Compound & Symmetry & System & Theory & Remark & Result & measured \\
\hline
K$_{7}$Th$_{6}$F$_{31}$ & #146 & - & r²SCAN & - & magnetic moment 0.00 μB per atom & - \\
(110) Heusler LiPd$_{2}$Ga surface & - & - & r²SCAN & - & surface energy 1.12 J/m² & - \\
PdAl$_{4}$ & #68 & - & r2SCAN, from the optical spectrum & - & plasma energy of the free electrons 6.89 eV & - \\
(010) Zn$_{2}$GeSiAs$_{4}$ surface & #7 & - & r²SCAN & - & surface energy 0.64 J/m² & - \\
(010) Ba$_{2}$MoO$_{5}$ surface & #33 & - & r²SCAN & - & surface energy 0.48 J/m² & - \\
Sr$_{4}$Ag$_{2}$HgCd$_{3}$V$_{6}$O$_{24}$ & #15 & - & r²SCAN & - & volume 13.9 Å³ per atom & - \\
cubic barium zirconate & - & - & DD-r2SCANH with spin-orbit coupling & - & calculated band gap 5.57 eV & band gap 5.0 eV (perovskite, powder, optical spectroscopy) \\
(010) NaAl$_{4}$W$_{3}$Re$_{4}$O$_{27}$ surface & #7 & - & r²SCAN & - & surface energy 1.16 J/m² & - \\
(322) CuBeSi$_{3}$As$_{5}$ surface & #1 & - & r²SCAN & may be polar & surface energy 0.90 J/m² & - \\
Os$_{2}$VSi & #225 & - & r²SCAN & - & bulk modulus 312 GPa & - \\
MgZn2As2 & P42/nmc & - & r²SCAN & - & shear modulus 30 GPa; Young's modulus 78 GPa & - \\
Ti4O7 & P1 & - & r2SCAN+U & - & formation energy -3.24 eV per atom & Ti4O7 (P-1): formation enthalpy -3404.5 kJ/mol (single crystal, 298.15 K, 3rd law equilibria) \\
CaTaN$_{2}$ & #194 & - & r²SCAN & - & formation energy -1.36 eV per atom & CaTaN2 (R-3m): formation enthalpy -643.7 kJ/mol (powder, high-temperature oxide melt drop solution calorimetry) \\
Li$_{2}$Pd & #166 & - & optB86b-vdW & - & formation energy -0.27 eV per atom & - \\
GdScS$_{3}$ & #62 & - & r²SCAN & - & formation energy -2.29 eV per atom & - \\
BaSrZn$_{2}$O$_{4}$ & #38 & - & r²SCAN & without LO-TO splitting & highest zone-center phonon 652 cm⁻¹ & - \\
Lu3GaN & Pm-3m & (100) surface & r²SCAN & - & surface energy 1.23 J/m² & - \\
(NH$_{4}$)$_{2}$PbBiTe$_{2}$F$_{3}$ & #160 & - & r²SCAN & - & volume 15.7 Å³ per atom & - \\
Na$_{8}$Be$_{6}$Si$_{41}$ & #25 & - & r²SCAN & - & formation energy 0.05 eV per atom & - \\
chalcopyrite manganese germanium diarsenide & - & - & r2SCAN+rVV10 & - & formation energy -0.17 eV per atom & - \\
TlSb3S5 & P21/c & - & r²SCAN & - & electronic permittivity 9.98 & - \\
Zr2Mo2C3 & C2/m & (31-1) surface & r²SCAN & - & work function 3.74 eV & - \\
Zn$_{4}$SbAsI$_{2}$ & #121 & - & r2SCAN+rVV10 & - & volume 28.4 Å³ per atom & - \\
Sc2PdSi3 & P63/mmc & - & r²SCAN & - & volume 16.9 Å³ per atom & - \\
Ti$_{2}$NbCN$_{2}$ & #186 & - & PBEsol & - & calculated band gap 0.00 eV & - \\
BeB$_{2}$O$_{4}$ & #9 & - & r²SCAN & - & formation energy -2.68 eV per atom & - \\
Zr$_{5}$SnTe$_{2}$ & #140 & - & r2SCAN+rVV10 & - & formation energy -0.71 eV per atom & - \\
Er1 Nb1 O6 Sr2 & C2/m & NSP calculation & r2SCAN+rVV10 & - & formation energy -3.48 eV per atom & - \\
Sr$_{2}$PaP$_{3}$ & #15 & - & r2SCAN+rVV10 & - & volume 26.4 Å³ per atom & - \\
divanadium carbide & #60 & - & r²SCAN & - & density 5.84 g/cm³; energy above competing phases 9 meV/atom; cohesive energy 6.22 eV/atom; states at Fermi level 0.46 per eV per atom & V2C (hexagonal close-packed, P63/mmc): density 5.665 g/cm³ \\
CaPbSe$_{2}$ & #123 & - & AMSET without the carriers' screening of phonons (r2SCAN's bands fitted to HSE06's, with spin-orbit coupling) & - & share of polar phonons in the pure crystal's scattering of holes at 300 K 100 %; conductivity with 10¹⁹ holes per cm³ at 300 K by AMSET 392 S/cm; mobility with 10¹⁹ holes per cm³ at 300 K by AMSET 245 cm²/(V s) & - \\
(111) CdZnP$_{4}$ surface & #5 & - & r²SCAN & may be polar & surface energy 0.63 J/m² & - \\